First-principles data

Calculations on AuSbS₂ (R3m) with vdW-DF (remark: doubtful) yield a hole effective mass mh* harmonically averaged over directions of 0.178 m0.
Calculations on 3R-molybdenum disulfide (+1.6% [11-20] uniaxial strain) with PBE+D3(BJ) yield a hole effective mass mh* harmonically averaged over directions of 0.655 m0, a total energy per atom referenced to zero strain of 2.657 meV/atom and an axial stress under uniaxial loading (tensile positive) of 3.211 GPa. Measurements on unstrained MoS2 (2H, P63/mmc) find a hole mass of 0.8 m_e (in the basal plane, 20 K, ARPES).
Calculations on orthorhombic tridymite (silica) (C222₁) (+4.5% [010] uniaxial strain) with revPBE+D3(BJ) (remark: doubtful) yield a hole effective mass mh* harmonically averaged over directions of 2.671 m0.
With SCAN, we obtain for cubic SrHfO3 (Pm-3m) (remark: doubtful) a hole effective mass mh* harmonically averaged over directions of 1.302 m0.
Calculations on SnHfSSe₃ (P3m1) with r2SCAN+D3(BJ) yield a hole effective mass mh* harmonically averaged over directions of 0.297 m0.
Calculations on Ti₂PbBaO₆ (Pmm2) (-2% [001] uniaxial strain) with GGA-PBEsol (remark: doubtful) yield a hole effective mass mh* harmonically averaged over directions of 0.957 m0.
With AM05, we obtain for matlockite (PbFCl) (P4/nmm) (at p = 2 GPa) (remark: doubtful) a hole effective mass mh* harmonically averaged over directions of 0.900 m0.
With PBEsol+D3(BJ), we obtain for SnNa₄O₃ (Cc) (-2.4% (100) biaxial strain) a hole effective mass mh* harmonically averaged over directions of 2.141 m0, a total energy per atom referenced to zero strain of 4.686 meV/atom and an average of the two in-plane principal stresses (tension taken as positive) of -2.115 GPa.